compound, symmetry, system, theory, remark, result, measured
YSc2In2N5, Imm2, -2% biaxial strain in the (001) plane, optB88-vdW, -, average electron effective mass 0.28 m₀, -
cubic perovskite strontium zirconium oxide, -, -, PBE, -, Poisson's ratio from the Hill-averaged bulk and shear moduli 0.251; v_L (polycrystal) 7.307 km s⁻¹; transverse sound velocity v_t of the polycrystalline aggregate 4.215 km s⁻¹; elastic-constant Debye temperature T_D 568.9 K, SrZrO3 (Pnma): Poisson's ratio = 0.25
La2Ni2Ga3Al, Amm2, -, PBEsol, -, D(E) averaged from about 0.2 eV below to about 0.2 eV above E_F 0.695 states/eV per atom, -
Ni4SiV3, Pm, -, PBEsol, -, volume 11.4 A^3/atom, -
CaBi2SnO6, R-3, +1.5% biaxial strain in the (0001) plane, WC, -, theoretical E_g 2.89 eV, -
RhCoCuAl, F-43m, -, PBEsol, -, total magnetic moment per atom 0.26 Bohr magnetons per atom, -
SiC (carborundum), R3m, at 6 GPa, r2SCAN, -, D(E) averaged from about 0.2 eV below to about 0.2 eV above E_F 0.131 states/eV per atom, -
SnGe5Si10, P1, -3.6% uniaxial strain along [010], LDA, doubtful: the gap is so narrow that the bands may be crossed or inverted, theoretical E_g 0.02 eV, -
Ti2NCl, P-6m2, -, WC, -, D(E) averaged from about 0.2 eV below to about 0.2 eV above E_F 0.504 states/eV per atom; Fermi velocity averaged over the Fermi surface 2.638 10⁵ m/s, -
CoMnSSe, R3m, -, PBEsol, -, ρ_calc 6.434 g/cm3; avg. NN distance r_NN 2.347 Å; unit-cell parameter a 3.473 Å; unit-cell parameter c 33.34 Å; average of the 6 shortest interatomic distances from the Co site 2.418 Å, -
ZrMo3N4, P2/m, -, BLYP, -, lowest ω_opt(Γ) (< 0 if imaginary) -151.3 cm-1, -
SiO2 (silicon(IV) oxide), Cmcm, +0.5% biaxial strain in the (100) plane, r2SCAN, doubtful, m_h* (harmonic average over directions) 1.851 m₀, -
VSnS4, -, "sheet, +1% biaxial strain in its plane", r2SCAN, -, total magnetic moment per atom 0.16 Bohr magnetons per atom, -
RuPdNi2Si8, P4/mmm, -, PBE, -, volume 14.5 A^3/atom, -
titanium(IV) oxide(B), -, +2.4% biaxial strain in the (001) plane, PBEsol, -, unit-cell parameter a 12.46 Å; b-axis lattice constant 3.823 Å; unit-cell parameter c 6.439 Å; ρ_calc 3.626 g/cm3; avg. NN distance r_NN 1.868 Å; minimum distance from Ti to its nearest neighbors 1.765 Å, "TiO2 (C2/m): a = 12.197, b = 3.754, c = 6.535 Å (on the paper's own axes); unstrained TiO2 (TiO2(B), monoclinic, C2/m): density = 3.73 g/cm³"
rutile tin(IV) oxide, P42/mnm, -, PBEsol, -, theoretical minimum direct band gap 0.545 eV, band gap = 3.7 eV (rutile)
TaNbO5, C2/m, -1.2% uniaxial strain along [010], SevenNet-l3i5+D3(BJ) (machine-learned potential), -, energy difference ΔE with respect to the unstrained lattice 3.021 meV per atom; stress along the uniaxial loading direction (positive for tension) -4.864 GPa, -
Cd3HgTe4, Pm, -, r2SCAN, -, theoretical E_g 0.77 eV, "Cd0.75Hg0.25Te (alloy, F-43m): optical gap = 1.03 eV (film, electrodeposited, annealed at 300 C, optical absorption)"
SiGe, Imm2, -, GFN1-xTB (tight binding), -, volume 23.1 A^3/atom, -
HfSiO4 (hafnium(IV) silicate), F-43m, -, PBE, -, lowest ω_opt(Γ) (< 0 if imaginary) 51.90 cm-1; direction-averaged optical dielectric constant 2.233; orientationally averaged refractive index in the long-wavelength limit 1.494; optical birefringence (extraordinary minus ordinary) 0.000, HfSiO4 (phase not stated): electronic permittivity = 3.8
Hf5C2N3, R-3m, "-4.5% biaxial strain in the (0001) plane, other dimensions held", LDA, -, D(E) averaged from about 0.2 eV below to about 0.2 eV above E_F 0.213 states/eV per atom, -
Ta5N6, P63/mcm, +4.5% biaxial strain in the (10-10) plane, MACE-MPA-0 (machine-learned potential), -, energy difference ΔE with respect to the unstrained lattice 75.64 meV per atom; average in-plane stress (tensile positive) 22.87 GPa, -
HfSnSi2O8, I-4m2, +3% shear strain between [100] and [001], PBE, -, lowest ω_opt(Γ) (< 0 if imaginary) 135.2 cm-1; direction-averaged optical dielectric constant 3.981; orientationally averaged refractive index in the long-wavelength limit 1.995, -
MoP (molybdenum monophosphide), P-6m2, -2.4% uniaxial strain along [0001], LDA, -, unit-cell parameter a 3.224 Å; unit-cell parameter c 3.085 Å; ρ_calc 7.587 g/cm3; avg. NN distance r_NN 2.418 Å; minimum distance from P to its nearest neighbors 2.418 Å; d_max from P to its first coordination shell 2.418 Å, "unstrained MoP (P-6m2): a = 3.22, c = 3.19 Å, density = 7.34 g/cm³"